r²SCAN predicts that tetragonal K2Sr2Hg in I4/mmm, no. 139 has an E_f of -0.2 eV per atom.

derived from perturbation theory for the dielectric response (r²SCAN) predicts that monoclinic BiOBr2 in C2/m, no. 12 has an in-plane birefringence Δn of 0.060.

r²SCAN gives orthorhombic LuNiGe2Si in Cmmm, no. 65 a current spin polarization (I_maj − I_min)/(I_maj + I_min) of 0.0 %, a lowest plasma frequency ωp along any direction of 2.47 eV, a free-carrier plasma frequency along the direction where it is highest of 5.15 eV, a ρ0λ of 19.7 10⁻¹⁶ Ω m², a resistivity times electron mean free path along the axis where the product is smallest of 14.3 10⁻¹⁶ Ω m² and a resistivity–mean free path product along the least favorable axis of 59.7 10⁻¹⁶ Ω m².

r²SCAN gives SrLa2Sc2O7 in I4/mmm a net spin moment of 0.0 μB per atom.

HSE06 predicts that AgBiS2 in C2/c has a computed band gap of 1.4 eV. Experiment gives AgBiS2 (alloy, Fm-3m) a band gap of 0.98 eV (295 K, UV-Vis-NIR absorption).

r²SCAN predicts that orthorhombic SrCu2GeS4 in I222, no. 23 has a net spin moment of 0.0 μB per atom.

r²SCAN gives LiNi6Si4 in P-6m2 a ρph(300 K) along the best-conducting direction (r2SCAN) of 19.92 μΩ cm, a resistivity anisotropy ρ_max/ρ_min (r2SCAN) of 1.56, a phonon-limited electrical resistivity at 77 K from the Ziman formula of 3.36 μΩ cm, a r2SCAN relative temperature coefficient of the electron-phonon resistivity, d(ln ρ)/dT, at 300 K of 0.383 % per K, a τ_Drude (300 K, r2SCAN) of 16.9 fs and a plasma energy ħω_p (r2SCAN) of 3.32 eV.

r²SCAN with independent particles and HSE06's gap predicts that orthorhombic indium(I) tetrafluoroborate in Pnma, no. 62 has an electronic contribution to the relative permittivity at the independent-particle level of 2.58, a νd of 27.2, a polarization anisotropy of the absorption onset of 0.04 eV and an absorption coefficient at 589 nm of 0.00 per μm.